Mn(N2H5)Cl3·2H2O (P21/c): calculated and measured properties

### Volume
| source | value | notes |
|---|---|---|
| r2SCAN+U+rVV10 | 10.87 Å³/atom | calculated |
| experiment | 11.33 Å³/atom | 293 K, diffraction |